Calculated properties

SCAN run on Zr3TiO8 (zirconium titanium oxide) (space group I-42m, No. 121), Zr_{i}^{×}, 24-atom cell, from the pure elements (remark: doubtful: it includes the strain energy of another functional's geometry) finished: energy of formation = 2.54 eV
PET-OMat-S (machine-learned potential) run on HfZrO4 (hafnium zirconium oxide) (space group P-4m2, No. 115), Vac_{Zr}^{×}, 24-atom cell, from the pure elements finished: energy of formation = 16.13 eV
r2SCAN meta-GGA run on α-GeSe (space group Pnma), sheet, 2 layers finished: EA = 3.47 eV [experiment: GeSe (Pnma): electron affinity = 4.27 eV (ionisation energy less the band gap)]
r2SCAN meta-GGA run on B2NP (space group R3m), (11-20) surface, 8.7 Å film finished: EA = 4.45 eV
vdW-DF-cx run on WMoSe4 (tungsten molybdenum selenide) (space group P-6m2, No. 187), H_{i}^{×}, 24-atom cell finished: calculated largest energy gap near the Fermi level = 0.529 eV, calculated energy gap between occupied and unoccupied states = 0.000 eV [experiment: Mo0.5W0.5Se2 (monolayer, P63/mmc): optical gap = 1.57 eV (monolayer, 300 K, photoluminescence)]
r2SCAN meta-GGA run on alpha-PbO2-type SnO2 (001) (space group Pbcn, No. 60), 7.9 Å film finished: surface energy = 1.73 J/m^2
DFT (PBEsol) run on Ga3P2Sb (space group P3m1, No. 156), Zn_{Ga} (next to 4 P), 8.33% Zn finished: DOS near EF (about ±0.4 eV) = 0.087 states/eV per atom
SCAN run on CuTlSe2 (copper thallium selenide) (space group I-42d, No. 122) (remark: doubtful: it includes the strain energy of another functional's geometry) finished: heat of formation = -0.25 eV per atom [experiment: formation enthalpy = -97.22 kJ/mol (298 K, EMF with liquid electrolyte)]
PBE+D4 run on dyscrasite (Ag3Sb) (space group Pmm2, No. 25), under -0.5% of biaxial strain in the (001) plane finished: DOS near EF (about ±0.4 eV) = 0.280 states/eV per atom
DFT (PBE) run on Fe-Ni compound Fe3Ni4 (space group C2/m, No. 12), (001)-oriented surface, 5.8 Å film finished: net spin moment = 1.57 Bohr magnetons per atom
PET-OMAD-S (machine-learned potential) run on CdHgSnS4 (cadmium mercury tin sulfide) (space group I-4, No. 82), Sn_{Hg}^{×}, 35-atom cell, from the pure elements finished: energy of formation = 0.34 eV
DFT (PBEsol) run on C54-TiSi2 (100), 3.6 Å film finished: workfunction = 3.95 eV [experiment: TiSi2 (Fddd): work function = 4 eV (approximate mid-value of reported values)]
DFT (PBE) run on Mg2GeSnN4 (space group Pc, No. 7) finished: calculated energy band gap = 1.70 eV
rev-vdW-DF2 run on NbMo2ReS8 (niobium molybdenum rhenium sulfide) (space group Pm, No. 6) finished: directional harmonic mean hole mass ⟨1/mh*⟩⁻¹ = 0.804 m_0
r2SCAN meta-GGA run on A15 V3Ir (space group Pm-3n, No. 223), Ni_{Ir}, 25% Ni finished: cell parameter a = 4.735 Å, mean distance between the dopant and its 12 nearest neighbours = 2.631 Å, change in cell volume per atom = -1.653 %
DFT (PBEsol) run on α-GeTe, Te_{Ge}^{×}, 32-atom cell finished: average outward displacement of the defect's nearest neighbors = 0.123 Å, maximum atomic displacement in the host lattice = 0.209 Å
DFT (PBEsol) run on Ni4GeSi (space group Pmn21, No. 31) finished: cell parameter a = 3.735 Å, lattice parameter b = 5.006 Å, c = 7.095 Å, mass density = 8.397 g cm⁻³, average distance from each atom to its closest neighbor = 2.324 Å, minimum atomic pair distance r_min = 2.299 Å
DFT (PBE) run on Ag3AsO4 (space group P-43n, No. 218), Sn_{As}, 1 in 4 (remark: doubtful) finished: DOS near EF (about ±0.4 eV) = 0.235 states/eV per atom
DFT-LDA run on Ti4Ge3Si5 (space group C2) finished: DOS near EF (about ±0.4 eV) = 0.369 states/eV per atom
HSE06+D3(BJ)-ATM run on YNbO4 (yttrium niobium oxide) (space group P21, No. 4), (100)-oriented surface, 5.1 Å film finished: calculated minimum direct band gap = 4.310 eV [experiment: bulk YNbO4 (monoclinic fergusonite, C2/c): band gap = 4.55 eV (powder, UV-vis diffuse reflectance)]
DFT (PBE) run on ScAlO3 (space group R-3) finished: calculated energy band gap = 4.42 eV
DFT (PBE) run on CoNi3Al4 (space group P4/mmm), under +1.5% of biaxial strain in the (001) plane finished: DOS near EF (about ±0.4 eV) = 0.558 states/eV per atom
PET-OMAD-S (machine-learned potential) run on wulfenite (PbMoO4) (space group I41/a), (001) surface, 15.4 Å film finished: surface energy = 0.27 J/m^2
r2SCAN meta-GGA run on Si6C5Ge (space group P1, No. 1), Vac_{Si}^{×} (site 4 of 6), 36-atom cell, from the pure elements finished: energy of formation = 4.55 eV
HSE03 run on 2H-MoTe2, 2D slab, 3 layers finished: calculated minimum direct band gap = 1.319 eV [experiment: bulk MoTe2 (P63/mmc): smallest direct gap = 1.03 eV (room-temperature photoluminescence)]
r2SCAN meta-GGA run on NbWSe4 (space group P-6m2), neutral Se vacancy (next to 3 W), 24-atom cell, from the pure elements (remark: doubtful: it includes the strain energy of another functional's geometry) finished: energy of formation = 3.73 eV
DFT (PBEsol) run on α-NaS (10-10), 11.1 Å film finished: valence band maximum below the vacuum level = 3.78 eV
PET-OMat-S+D3(BJ) (machine-learned potential) run on NaSbTe2 (11-20) (space group R-3m, No. 166), 8.7 Å film finished: surface energy = 0.46 J/m^2
DFT (PBE) run on Sn7Si5 (tin silicide) (space group P3m1, No. 156) finished: DOS near EF (about ±0.4 eV) = 0.190 states/eV per atom
WC run on ferroselite (FeSe2), (100)-oriented surface, 7.1 Å film (remark: doubtful: it includes the strain energy of another functional's geometry) finished: surface energy = 1.72 J/m^2
DFT (PBE) run on Ga-Bi compound GaBi (space group P4/nmm, No. 129), (100)-oriented surface, 7.0 Å film finished: surface energy = 0.40 J/m^2
DFT (PBE) run on InGa2Bi3 (space group P3m1), Sn substituting for Ga (site 1 of 2), 12.5% Sn finished: cell parameter a = 4.692 Å, c = 11.52 Å, mean distance between the dopant and its 4 nearest neighbours = 2.992 Å, change in cell volume per atom = 2.300 %